PET-OMat-S (machine-learned potential) run on Ti2HfLuN4 [P2/m] finished: lowest zone-center optical phonon frequency (negative if imaginary) = 104.4 cm⁻¹
LAK run on BaPtN [P42/mmc], +6.75% shear strain between [100] and [001] finished: electronic density of states near the Fermi level (within about 0.2 eV) = 0.287 states/eV per atom
GW (G0W0 from r2SCAN) run on In3PAs2 [I-4m2] finished: theoretical minimum direct band gap = 0.625 eV [expt.: In3PAs2 (alloy, F-43m): band gap = 0.7 eV (0 K, transmission edge and photoluminescence)]
GLLB-SC run on magnesium boronitride (Mg3BN3) [P4/mmm] finished: theoretical energy gap = 1.9 eV
DFT-r2SCAN run on Pt6Ta7 [R-3m] finished: compression modulus = 266 GPa
DFT-r2SCAN run on ZnPb2S3 [I4/mmm] finished: hole conductivity effective mass (directional harmonic mean) = 0.494 mₑ
DFT-r2SCAN run on Fe2Ta2LaSr3O12 [P1], ferromagnetic configuration finished: electronic density of states near the Fermi level (within about 0.4 eV) = 0.159 states/eV per atom, near-EF spin polarization = -100 %, maximum site-projected spin moment = 3.843 μB
SOGGA run on Pd3NiFe12 [Pm-3m], using the Fe12Co3Ni cell parameters finished: electronic density of states near the Fermi level (within about 0.4 eV) = 1.140 states/eV per atom, near-EF spin polarization = -45.17 %, maximum site-projected spin moment = 2.625 μB
DFT-r2SCAN run on RuHfTa6 [I4/mmm] finished: ρ = 16.01 g/cc, nearest-neighbor distance averaged over all atoms = 2.824 Å, lattice parameter a = 4.665 Å, c = 13.01 Å, mean distance d_avg of the 8 nearest atoms from the Hf site = 2.835 Å
DFT-r2SCAN run on ZnPd3Y2Si4 [P-4m2], biaxial ε∥ = -2%, (001) plane finished: perpendicular strain ε⊥ along the (001) normal = 3.211 %
DFT-r2SCAN run on Ag2Ni2CoRh [Cm] (remark: doubtful: it relaxed to a cell whose proportions differ from the given one's by over 8%) finished: V/N = 14 Å³/atom
MACE-MPA-0 (machine-learned potential) run on Pt6ZrY [P4/mmm] finished: elastic tensor component C44 = 103.5 GPa, VRH Poisson's ratio = 0.316, vL (polycrystal) = 4.483 km/s, polycrystalline shear wave velocity = 2.325 km/s, ΘD (elastic) = 300.4 K
vdW-DF3-opt2 run on AgKGe2H6 [Pm] (remark: doubtful: it relaxed to a cell whose proportions differ from the given one's by over 8%) finished: V/N = 17 Å³/atom
DFT-HSE06 run on WTiZrTe6 [P-31m] (remark: doubtful: it includes the strain energy of another functional's geometry) finished: E − E(P312 ordering) = -4.643 meV per atom
HSE03 run on InPt3 [I4/mmm], uniaxial strain ∥ [110]: +2.4%, transverse dimensions constant finished: theoretical energy gap = 0.0 eV [expt.: unstrained InPt3 (Cu3Au type, Pm-3m): band gap = 0 eV (a metal, no gap)]
PBE0 run on BaC4O4 [I41/amd] finished: theoretical minimum direct band gap = 6.409 eV
DFT-r2SCAN run on titanium(II) selenide (TiSe) [Pnma], biaxial ε∥ = -3.6%, (001) plane finished: d_max from Ti to its first coordination shell = 2.963 Å, perpendicular strain ε⊥ along the (001) normal = 3.266 %
optB88-vdW run on ordered Cd0.25Hg0.5Zn0.25S [Ama2] (remark: doubtful: it includes the strain energy of another functional's geometry) finished: E − E(I-42m ordering) = 13.26 meV per atom
DFT-PBEsol run on strontium acetylide (SrC2) [C2/m] finished: E_f = 0.1 eV/atom [expt.: SrC2 (I4/mmm): formation enthalpy = -18 kcal/mol (298 K)]
HSE06+D3(BJ) run on HfTaNb2S8 [C2/m], +2% biaxial strain in the (100) plane finished: electronic density of states near the Fermi level (within about 0.4 eV) = 0.310 states/eV per atom
DFT-r2SCAN run on AgAlF6 [R-3] finished: V/N = 12 Å³/atom
PET-OMat-S (machine-learned potential) run on ordered TiW0.5Mo0.5C2 [C2/m] finished: lowest zone-center optical phonon frequency (negative if imaginary) = -52.13 cm⁻¹
rVV10 run on C5H5NO3S [P21/c] finished: theoretical minimum direct band gap = 2.676 eV
SevenNet-0 (machine-learned potential) run on AgNi2IrO6 [R3] finished: lowest zone-center optical phonon frequency (negative if imaginary) = 75.24 cm⁻¹